First-principles data

formula & symmetry & case & functional & remark & ionisation energy [eV] & experiment \\
\hline
orthorhombic MoO$_3$ & - & two-dimensional crystal, 2-layer-thick film & RPBE & - & 8.1 & MoO3 (Pnma): ionisation energy 9.5 eV \\
BiSbTe3 & R3m & sheet, 2 layers & PBE0@PBE & doubtful & 5.2 & - \\
quartz (SiO$_2$) & No. 154 & (0001) surface, 7.3 Å thick film & TPSS & - & 8.5 & SiO2 (amorphous): ionisation energy 9.4 eV \\
cubic CdO & No. 216 & (110) surface, 9.1 Å thick film & HSE06 & - & 6.6 & - \\
rhombohedral Bi$_2$Te$_2$Se & No. 166 & two-dimensional crystal, 2-layer-thick film & PBE+D3(BJ) & - & 5.1 & - \\
monoclinic TiS$_3$ & No. 11 & two-dimensional crystal, 2-layer-thick film & PBEsol & - & 5.4 & - \\
monoclinic HfSnS$_4$ & No. 12 & two-dimensional crystal, number of layers: 1 & PBE+D3(BJ) & - & 6.5 & - \\
trigonal GeSi$_3$ & No. 156 & (11$\bar{2}$0) surface, H-capped slab of thickness 5.8 Å & HSE06 & - & 5.6 & - \\
rhombohedral PbSnS$_2$ & No. 166 & (10$\bar{1}$0) surface, 8.3 Å thick film & PBE & - & 4.4 & - \\
rutile SnO$_2$ & - & (100) surface, 4.8 Å thick film & RPBE & - & 7.8 & SnO2 (P42/mnm): ionisation energy 7.9 eV (valence band maximum relative to vacuum) \\
Al2CTe & R3m & (11-20) surface, 7.2 Å film & HSE06 & - & 5.1 & - \\
CrPS4 & - & sheet & LAK & - & 6.3 & - \\
monoclinic YIn$_2$GaN$_4$ & No. 8 & (010) surface, 8.9 Å thick film & RPBE & - & 4.2 & - \\
orthorhombic Ta$_2$O$_5$ & No. 65 & (010) surface, 19.7 Å thick film & PBEsol & - & 5.7 & - \\
rhombohedral MgCdSe$_2$ & No. 160 & (11$\bar{2}$0) surface, 4.3 Å thick film & PBEsol & - & 6.1 & - \\
monoclinic W$_2$Te$_3$S & No. 8 & two-dimensional crystal, number of layers: 1 & LDA & - & 5.1 & - \\
α-Ge & - & (001) surface, H-capped slab of thickness 8.6 Å & r²SCAN & - & 4.9 & - \\
Bi$_3$SbTe$_6$ & - & two-dimensional crystal & PBE & - & 5.3 & - \\
zinc-blende SnC & No. 216 & (110) surface, H-capped slab of thickness 9.0 Å & HSE06@PBE & - & 4.9 & - \\
Ga$_6$Te$_3$SeS$_2$ & - & neutral missing S atom in a sheet, supercell of 36 atoms & PBEsol & doubtful & 5.4 & - \\
MoSeTe & P-3m1 & sheet, 1 layer & HSE06@PBE & doubtful & 4.9 & - \\
orthorhombic WSSe & No. 44 & two-dimensional crystal, 2-layer-thick film & r2SCAN+rVV10 & - & 5.3 & - \\
wurtzite InSb & - & (10$\bar{1}$0) surface, 8.0 Å thick film & PBEsol & - & 4.6 & InSb (F-43m): ionisation energy 4.77 eV \\
1T-HfS2 & P-3m1 & sheet, 1 layer & r2SCAN+rVV10 & - & 6.7 & - \\
Mo$_2$SeS$_3$ & - & two-dimensional crystal & LDA & - & 6.0 & - \\
1T-SnSe$_2$ & - & two-dimensional crystal, 2-layer-thick film & HSEsol & - & 6.5 & - \\
Pd3P2S8 & P-3m1 & sheet, 2 layers & HSE06@PBE & - & 7.2 & - \\
rhombohedral CdP$_2$SnS$_6$ & No. 148 & two-dimensional crystal, 2-layer-thick film & LDA & - & 5.7 & - \\
orthorhombic Ge$_2$SSe & No. 26 & two-dimensional crystal, number of layers: 1 & rVV10 & - & 4.9 & Ge2SSe (alloy, Pnma): ionisation energy 5.6 eV (XPS) \\
monoclinic Ag$_2$ZnSnO$_4$ & No. 12 & (010) surface, 8.0 Å thick film & LDA & doubtful: the k-points may have missed a band edge, or a crossing of bands & 5.8 & - \\
tetragonal Cd$_3$SeTe$_2$ & No. 119 & (100) surface, 9.0 Å thick film & PBEsol & - & 5.3 & - \\
hexagonal BN & No. 187 & two-dimensional crystal, number of layers: 1 & HSE06@PBE & - & 6.6 & - \\